compound & symmetry & system & functional & remark & result & measured \\
\hline
ordered PtS$_{0.4}$Se$_{1.6}$ & P-3m1 & Se-site Sb (Sb$_{Se}$) (site 2 of 4), x_Sb = 12.5% & optB86b-vdW & - & average DOS within approximately ±0.4 eV of the Fermi level 0.289 states/eV per atom & - \\
ordered Sn$_{0.5}$Ge$_{0.5}$Se$_{1.5}$S$_{0.5}$ & P1 & - & PBE+D3(BJ) & - & hole eff. mass (directional harmonic avg.) 0.414 mₑ & - \\
HfSnGe$_{2}$O$_{8}$ & Cmm2 & neutral vacant O site (Va$_{O}$) (site 4 of 4), 24-atom host supercell, chemical potentials taken from the elemental phases & revTPSS & doubtful: it includes the strain energy of another functional's geometry & formation energy E$_{f}$ 4.2 eV & - \\
YScAl$_{4}$N$_{6}$ & Cm & - & r2SCAN meta-GGA & - & calculated energy band gap 2.9 eV & - \\
ordered ThSi$_{0.5}$Ge$_{0.5}$ & Pmc2$_{1}$ & - & r2SCAN meta-GGA & - & average DOS within approximately ±0.2 eV of the Fermi level 0.462 states/eV per atom & - \\
SnGeSeTe & R3m & Br substituting for Te, 1 in 7 & GGA-PBE & - & lattice parameter a 4.215 angstrom; lattice constant c 22.29 angstrom; average nearest-neighbor distance at the 3-coordinate dopant site 3.022 angstrom; relative variation of the volume per atom -0.433 % & - \\
graphite (carbon) & P6$_{3}$/mmc & - & DFT-LDA & - & volume 9 Å³ per atom & volume 8.82 Å³/atom (diffraction) \\
zinc-blende CdTe & F-43m & (110) surface, 20.6 Å film & GGA-PBEsol & - & average nearest-neighbor distance 2.786 angstrom; film thickness t from the outermost nuclear positions 18.79 angstrom; minimum distance between any two atoms 2.756 angstrom & - \\
GST124 (GeSb$_{2}$Te$_{4}$) & - & Ge-site Ga (Ga$_{Ge}$) in a sheet, 1 of 4 replaced & GGA-PBEsol & - & vacuum work function 4.7 eV & - \\
PtPd3Te4Se4 & P3m1 & - & GGA-PBE & - & average DOS within approximately ±0.4 eV of the Fermi level 0.412 states/eV per atom & - \\
Ta$_{3}$Ge$_{4}$Si$_{2}$ & C2 & - & optB86b-vdW & doubtful: it includes the strain energy of another functional's geometry & formation enthalpy -0.3 eV per atom & - \\
bct indium & - & (101) face, 8.1-Å-thick slab & GGA-PBE & - & vacuum work function 3.7 eV & In (I4/mmm): work function 4.1 eV \\